Calculated properties

BeSnPSb (Cc) by PET-OMAD-S (machine-learned potential) => V/N 23.1 Å³ per atom
orthorhombic LuGe3 (Cmcm) by HSE => V/N 19.7 Å³ per atom
infinite-layer SrCuO2 (P4/mmm) by GGA-PBEsol => V/N 12.9 Å³ per atom
cubic Ge2TiSnO6 (Fm-3m) by GGA-PBEsol => V/N 12.1 Å³ per atom
cubic CrCo3S4 (P-43m), -1% (001) biaxial strain by PET-OMat-S (machine-learned potential) => V/N 16.7 Å³ per atom
rhombohedral Zr3Ta4C7 (R3m), -4.5% (0001) biaxial strain by MACE-MPA-0 (machine-learned potential) => V/N 11.2 Å³ per atom
WIrCoCu (F-43m) by MACE-MPA-0 (machine-learned potential) => V/N 13.5 Å³ per atom
orthorhombic Ga4Al3Sb2As5 (Imm2) by GFN1-xTB (tight binding) => V/N 24.3 Å³ per atom
tetragonal VCoGe (P4/nmm) by PET-OMat-S (machine-learned potential) => V/N 14.7 Å³ per atom
orthorhombic Ta2O5 (ditantalum pentoxide) (Cmmm) by GGA-PBEsol => V/N 13.8 Å³ per atom; vs expt.: Ta2O5 (Pmmm): volume 12.73 Å³/atom (diffraction)
orthorhombic K2Ag2TiS4 (C222), C222 configuration, 100% heteroatomic pairs by r²SCAN => V/N 25.3 Å³ per atom
orthorhombic ordered In0.25Al0.75P0.75Sb0.25 (Pmm2) by r²SCAN => V/N 23.8 Å³ per atom